Compound & Space group & Case & Functional & Remark & Volume [Å³ per atom] & expt. \\
\hline
cubic Cu7Al & Fm-3m & - & DFT (PBEsol) & - & 11.7 & - \\
orthorhombic Zn2CuGaSe4 & Pmm2 & - & MACE-MPA-0 (machine-learned potential) & - & 23.4 & - \\
hexagonal Y2GeC & P63/mmc & - & HSE06 hybrid DFT & - & 20.8 & - \\
orthorhombic ordered Mg0.5Cd0.5S & Pmc21 & - & SevenNet-l3i5 (machine-learned potential) & - & 24.6 & - \\
monoclinic HfMoPtS6 & Cm & - & r²SCAN+rVV10 & - & 19.8 & - \\
cubic ordered TiRhSb0.75As0.25 & P-43m & - & SevenNet-l3i5 (machine-learned potential) & - & 19.1 & - \\
tetragonal LuFeSi & I4/mmm & - & PET-OMat-S (machine-learned potential) & - & 16.9 & - \\
cubic neptunium dihydride & Fm-3m & - & HSE06 hybrid DFT & not the ground state & 11.7 & - \\
monoclinic SrAg2GeS3Se & P21 & - & r2SCAN meta-GGA & - & 23.4 & - \\
monoclinic Sr2RuCoO6 & C2/m & - & SevenNet-0 (machine-learned potential) & - & 12.5 & - \\
triclinic C7H3ClN2O2 & P-1 & at 1.5 GPa & r²SCAN+D3(BJ)-ATM & - & 11.1 & C7H3ClN2O2 (P-1) at ambient pressure: volume 12.91 Å³/atom (294 K, diffraction) \\
Ga5AlP4Sb2 & P3m1 & - & DFT (PBEsol) & - & 22.8 & - \\
tetragonal K3Mg2F7 & I4/mmm & -3% biaxial strain in the (001) plane & PET-OMAD-S (machine-learned potential) & - & 13.3 & - \\
L10 PdAu & - & - & EAM (force field) & - & 15.8 & - \\
orthorhombic Ti3ZrC3 & Cmcm & - & HSE06 hybrid DFT & - & 12.1 & - \\
rhombohedral Hf2Nb2WC5 & R3m & at 1.5 GPa & r2SCAN meta-GGA & - & 11.4 & - \\
cubic calcium fluoride hydride & F-43m & - & SCAN+rVV10 & - & 13.2 & - \\
hexagonal close-packed metallic lithium & - & - & r2SCAN meta-GGA & - & 20.9 & volume 21.34 Å³/atom (78 K, diffraction) \\
NaBaPbNbO6 & F-43m & - & r2SCAN meta-GGA & - & 14.1 & - \\
monoclinic VNiSi3 & P2/m & - & HSE06 hybrid DFT & doubtful: the cell isn't fully relaxed & 14.0 & - \\
ScNiGa5 & P4/mmm & - & optB86b-vdW & - & 16.1 & - \\
tetragonal BaAl4 & I4/mmm & -0.75% biaxial strain in the (001) plane & PBEsol+D3 & - & 22.3 & - \\
Y4P3Bi & Pm-3m & at 0.5 GPa & HSE06 hybrid DFT & - & 24.7 & - \\
orthorhombic Mn2FeCo & Amm2 & +1% biaxial strain in the (001) plane & PET-MAD-S 1.6 (machine-learned potential) & - & 10.3 & - \\